At the B3LYP level, Co2 Si1 Ti1 in Fm-3m shows a cell length a of 5.778 angstrom. Experiment gives it a = 5.744 Å (powder XRD).
At the vdW-DF3-opt2 level, C40 VSi2 shows a net magnetization of 0.00 μB per atom.
According to HSE06+D3, bcc Fe has a spin moment per Fe atom of 3.07 μ_B. Experimentally, it has an ordered moment of 2.2 μB (for Fe, neutron scattering).
According to r²SCAN0, Tl6SeI4 in P4/mnc has an atomic volume of 39.3 Å3/atom. When Tl6SeI4 (P4/mnc) is measured, the volume is 37.04 Å³/atom (diffraction).
According to optB88-vdW, triclinic CuWO4 has an atomic volume of 11.4 Å3/atom. Experiment gives CuWO4 (P-1) a volume of 11.10 Å³/atom (diffraction).
According to rev-vdW-DF2, Ce1 Te3 in Cmcm has a spin moment per Ce atom of 0.77 μ_B.
At the HSE level, Ba1 Cu1 Nd2 O5 in P4/mbm (on the r2SCAN structure) (remark: on the structure from r²SCAN) shows a high-frequency relative permittivity of 4.44.
According to OFR2, monoclinic CuF2 (remark: in its own antiferromagnetic order) has a net magnetization of 0.00 μB per atom.
According to PBE0, Na2 O3 S1 in P-3 has a calculated smallest valence-to-conduction band separation at the same k-point of 7.49 eV.
According to vdW-DF2, mcconnellite (CuCrO2) has a spin moment per Cr atom of 2.40 μ_B. Experiment gives it an ordered moment of 2.8 μB (single crystal, for Cr, 5 K, neutron diffraction).
At the r²SCAN level, S3 Sn1 Zr1 in Pnma shows a formation energy of -1.29 eV per atom.
According to r²SCAN+D4, Al2 Co3 O12 Si3 in Ia-3d has a spin moment per Co atom of 2.63 μ_B.
According to HSE, cubic Zr3N4 has a cell length a of 6.737 angstrom. Measurements on it find a = 6.74 Å (cubic (c-Zr3N4)).
According to BEEF-vdW, perovskite GdMnO3 has an atomic volume of 12.1 Å3/atom. In the lab, GdMnO3 (Pnma) shows a volume of 11.59 Å³/atom (diffraction).
According to revTPSS, Hf2InC MAX phase in P63/mmc has an atomic volume of 17.3 Å3/atom.
At the r²SCAN+D3 level, Ba2YInSe5 in Cmc21 shows a calculated smallest valence-to-conduction band separation at the same k-point of 1.62 eV. Experimentally, it has a band gap of 2.31 eV (powder, diffuse reflectance).
At the RPBE level, arcanite (K2SO4) shows a bulk modulus K of 17 GPa.
According to LDA, As2 U1 in P4/nmm has a formation energy of -0.59 eV per atom. Experiment gives it a formation enthalpy of -251 kJ/mol, or -0.8671 eV/atom (298 K).
According to GGA-PBEsol, gahnite (ZnAl2O4) has a high-frequency relative permittivity of 3.49.
At the revPBE+D3 level, skutterudite CoAs3 in Im-3 shows an elastic tensor component C33 of 276 GPa, an elastic tensor component C44 of 83.7 GPa and an elastic tensor component C66 of 83.7 GPa.
At the HSE06, corrected for spin-orbit coupling level, I1 K1 in Fm-3m shows a formation energy of -1.62 eV per atom. As measured, it has a formation enthalpy of -327.9 kJ/mol (298 K).
At the r²SCAN+D4 level, Cd1 O3 Si1 in P21/c shows an atomic volume of 12.6 Å3/atom. When it is measured, the volume is 12.62 Å³/atom (293 K, diffraction).
According to SCAN, IrAs3 in Im-3 has an elastic tensor component C33 of 295 GPa, an elastic tensor component C44 of 94.2 GPa and an elastic tensor component C66 of 94.2 GPa.
At the r²SCAN+D3 level, α-Gd shows a net magnetization of 7.93 μB per atom. As measured, it has a saturation moment per atom of 7.63 μB (0 K).